Within DFT (LDA), a (100)-oriented MoIrCuAl₆ surface (space group I4mm) (6.0 Å film) is found to have a work function of 4.58 eV.

A (110)-oriented film of AuIn₂ (about 9 Å thick) was studied in DFT (PBEsol), where its lattice constant a equals 4.617 Å, its lattice constant b equals 6.530 Å, its mean distance to the nearest neighbour equals 2.821 Å and its height between the outermost atoms equals 7.277 Å.

A sheet of Bi2Te3 (space group R-3m) (3 layers) was studied in DFT (LDA), where its mean electron effective mass equals 0.07 electron masses.

Within optB86b-vdW, the Siᵢ⁰ defect in 4H-carborundum (space group P6₃mc) (32-atom cell) is found to have a theoretical widest gap near the Fermi level of 0.311 eV and a theoretical gap between filled and empty levels of 0.000 eV. In the lab, undoped SiC (4H polytype, P63mc) shows a band gap of 3.26 eV.

Na₄SeSO₈ (space group F222) was studied in DFT (LDA), where its energy of mixing from Na2SO4 and Na2SeO4 in the Fddd structure equals 3.524 meV/atom.

Within DFT (PBEsol), a (112̄0)-oriented V₂CSi surface (space group R3̄m) (4.3 Å film) is found to have a surface energy of 2.59 J/m².

Within DFT (PBEsol), a (001)-oriented film of LiAg₂ (about 14 Å thick ({0001} on the underlying hexagonal axes), with Cd for the outermost Ag) is found to have a density of states within about 0.2 eV of the Fermi level of 0.378 states/eV per atom.

Within DFT (r2SCAN), the Bi_Ge defect in A15 triniobium germanide (25% Bi) is found to have a lattice constant a of 5.202 Å, a mean distance from the doped site to its 12 nearest neighbours of 2.987 Å and a change in volume per atom of 3.393 %.

Within DFT (PBEsol), TiPtPb (space group F4̄3m) is found to have a volume of 20.4 Å³ per atom.

a (112̄0)-oriented CdSnTe₃ surface (space group R3m) (4.4 Å film) was studied in DFT (PBE), where its electron affinity equals 3.95 eV.

The As_Se defect in SiSeS (space group Pban) (1 in 16) was studied in HSEsol (remark: doubtful), where its theoretical widest gap near the Fermi level equals 1.464 eV.

Within DFT (PBEsol), a (110)-oriented AuCu I surface (4.0 Å film) is found to have a density of states within about 0.2 eV of the Fermi level of 0.333 states/eV per atom.

A nanosheet of indium(II) telluride (space group P6₃/mmc) (2 layers) was studied in HSE06@PBE, where its theoretical smallest direct gap equals 1.603 eV. When InTe (P63/mmc) is measured, the band gap is 1.8 eV (film, 2 layers, scanning tunnelling spectroscopy).

Nb₂W₂S₅Se₃ (space group Pm) was studied in GFN1-xTB (tight binding), where its bulk modulus equals 56 GPa.

Within PBE0@PBE, a sheet of In2Sb2S3Te3 (space group Cm) (1 layer) (remark: doubtful) is found to have an ionization potential of 5.71 eV.

Within HSE03, the Sn_Al defect (site 1 of 2) in ScInAl₂O₆ (space group R3) (1 in 8) (remark: doubtful) is found to have a net spin moment of the cell of 0.000 μB and a largest spin moment on one atom of 0.000 μB.

Within r2SCAN+rVV10, a (101̄0)-oriented α-yttrium surface (9.3 Å film) is found to have a density of states within about 0.2 eV of the Fermi level of 1.791 states/eV per atom.

A nanosheet of BiSbS₃ (space group Cm) (2 layers) was studied in HSE06@PBE (remark: doubtful), where its electron affinity equals 4.97 eV.

Within r2SCAN+rVV10, a (112̄0)-oriented In₃PAs₂ surface (space group P3m1) (8.5 Å film) is found to have an ionization potential of 5.26 eV.

Within LAK, the N_S defect (next to 5 Zr) in HfZr₃Si₄S₄ (space group I4mm) (1 in 8) (remark: doubtful: it includes the strain energy of another functional's geometry) is found to have a substitution energy of 1.91 eV.

a (001)-oriented LaNiSi₂ surface (space group Cmcm) (4.1 Å film) was studied in r2SCAN+rVV10 (remark: doubtful: it includes the strain energy of another functional's geometry), where its surface energy equals 1.58 J/m².

In substituting for Si (site 2 of 2) in GeSi5N8 (space group I-4) (1 in 10) was studied in DFT (r2SCAN), where its net spin moment of the cell equals 1 μB and its largest spin moment on one atom equals 0.092 μB.

Within rev-vdW-DF2, the Mo_Se⁰ defect (next to 1 Nb and 2 W) in NbW₂MoSe₈ (space group Pmm2) (24-atom cell) (remark: doubtful: the average over energy may be far from the value at the Fermi level itself, and can even change the other way) is found to have a density of states within about 0.4 eV of the Fermi level of 0.179 states/eV per atom.

Within DFT (PBEsol), the Sb_Se defect in Mn₂SeTe (space group P6̄m2) (1 in 9) (remark: doubtful: the average over energy may be far from the value at the Fermi level itself, and can even change the other way) is found to have a density of states within about 0.4 eV of the Fermi level of 0.420 states/eV per atom.

Within DFT (LDA), BaSn3 (space group P63/mmc) is found to have a volume of 29.4 Å³ per atom. As measured, BaSn3 (P63/mmc) has a volume of 30.93 Å³/atom (120 K, diffraction).

Within DFT (PBEsol), SnSi₃ (space group Fmm2) (remark: doubtful: it includes the strain energy of another functional's geometry) is found to have a formation energy of 0.19 eV per atom.

Within PET-OMat-S (machine-learned potential), the Se_Sb defect in magnesium silver antimonide (space group I4̄m2) (under +1.2% of biaxial strain in the (001) plane, 1 in 8) (remark: doubtful) is found to have a substitution energy of -0.19 eV.

Within PBE+D3(BJ), the As_Se defect (site 4 of 4) in TaSSe (space group P3m1) (6.25% As) is found to have a density of states within about 0.4 eV of the Fermi level of 0.653 states/eV per atom.

Within DFT (PBE), the Sn_Nb defect in Li₂TaNbO₆ (space group R3) (1 in 4) (remark: doubtful: it includes the strain energy of another functional's geometry) is found to have a substitution energy of 7.17 eV.

A sheet of Hf3SSe5 (space group R3) (2 layers) was studied in rSCAN, where its electron affinity equals 5.05 eV.

The (100) surface of HfGeO4 (space group Cmmm) (9.7 Å film) was studied in MACE-MPA-0 (machine-learned potential), where its surface energy equals 0.76 J/m².

Within DFT (PBEsol), the (11-20) surface of TiP (space group P63/mmc) (6.9 Å film) is found to have a surface energy of 1.92 J/m².